First-principles data

Calculations on GaSbBP3 [P3m1] with LAK yield an average DOS within approximately ±0.2 eV of the Fermi level of 0.274 states/eV per atom.
With PW91, we obtain for MgHgSe2 [P3m1] a computed direct band gap of 0.279 eV.
Calculations on InAl2SbAs2 [I-4m2] with PET-OMAD-S (machine-learned potential) (remark: without LO-TO splitting) yield a highest phonon wavenumber at q = 0 (without LO–TO splitting) of 344 cm⁻¹.
With GGA-PBEsol, we obtain for NbW₃ [Fm3̄m, no. 225] a polycrystalline P-wave velocity of 5.279 km/s, a polycrystalline transverse sound velocity of 2.802 km/s and a θD from the mean sound velocity of 369.8 K.
Calculations on B2 MgPd ((001) biaxial strain, ε = +1%) with r²SCAN yield a density ρ of 6.976 g/cm³, a nearest-neighbor distance averaged over all atoms of 2.725 Å, a shortest Pd–neighbor distance in the first coordination shell of 2.725 Å, a longest center-to-vertex distance in the Pd coordination polyhedron of 2.725 Å and a lattice strain perpendicular to the (001) planes of -3.068 %.
Calculations on TlYTe₂ [R3̄m, no. 166] (cell parameters taken from KYTe₂) with r²SCAN yield an electron effective mass m* of 0.62 m₀.
As measured, CdS (P63mc) at ambient pressure has a hole mass of 0.8 m_e (300 K), a Young's modulus of 45 GPa and a C11 of 90.7 GPa. As measured, CdS (hexagonal, P63mc) at ambient pressure has a shear modulus of 15 GPa (293 K, polycrystal average from single-crystal data) and a C12 of 52.12 GPa (single crystal). Calculations on wurtzite CdS [P6₃mc, no. 186] (under 6 GPa) with GGA-PBEsol yield a harmonic mean of the directional hole effective masses of 0.333 m₀, a G_VRH of 11.26 GPa, a modulus of elasticity (Hill average) of 32.38 GPa, an elastic constant C11 of 102.2 GPa and an elastic constant C12 of 83.42 GPa.
Calculations on WC-type TaC [P6̄m2, no. 187] with PET-OMAD-S (machine-learned potential) (remark: without LO-TO splitting) yield a highest phonon wavenumber at q = 0 (without LO–TO splitting) of 480 cm⁻¹.
With GGA-PBEsol, we obtain for ZrTaAl2 [P4/mmm] a ρλ figure of merit for basal-plane transport of 10.94 10⁻¹⁶ Ω m², a ρ × λ parallel to the c axis of 11.59 10⁻¹⁶ Ω m², a polycrystalline Poisson's ratio ν (Hill average) of 0.294, a polycrystalline P-wave velocity of 5.358 km/s, a polycrystalline transverse sound velocity of 2.893 km/s and a θD from the mean sound velocity of 370.6 K.
With RPBE, we obtain for hexagonal NbB₂ an average DOS within approximately ±0.2 eV of the Fermi level of 0.333 states/eV per atom and a mean Fermi velocity ⟨vF⟩ of 8.302 10⁵ m/s.
With GGA-PBE, we obtain for B3N2P [I-4m2] a lowest zone-center optical phonon frequency (negative if imaginary) of 354.2 cm⁻¹, a mean electronic dielectric constant ε∞ of 7.386 and a static refractive index n(0) averaged over directions of 2.718.
Calculations on HfTaCu₂ [P6̄m2, no. 187] (cell parameters taken from TiTaCu₂) with vdW-DF-cx yield an average DOS within approximately ±0.2 eV of the Fermi level of 0.701 states/eV per atom and a mean Fermi velocity ⟨vF⟩ of 3.316 10⁵ m/s.